We ran DFT (PBEsol) on GeSSe (Cc) and found that its E − E(I212121 ordering) is -0.238 meV atom⁻¹.
When wurtzite GaP (P63mc) is calculated with LDA (VWN), the calculated VBM–CBM gap is 1.2 eV. Measurements on GaP (P63mc) find a band gap of 2.19 eV (nanostructure, film, 10 K, photoluminescence excitation).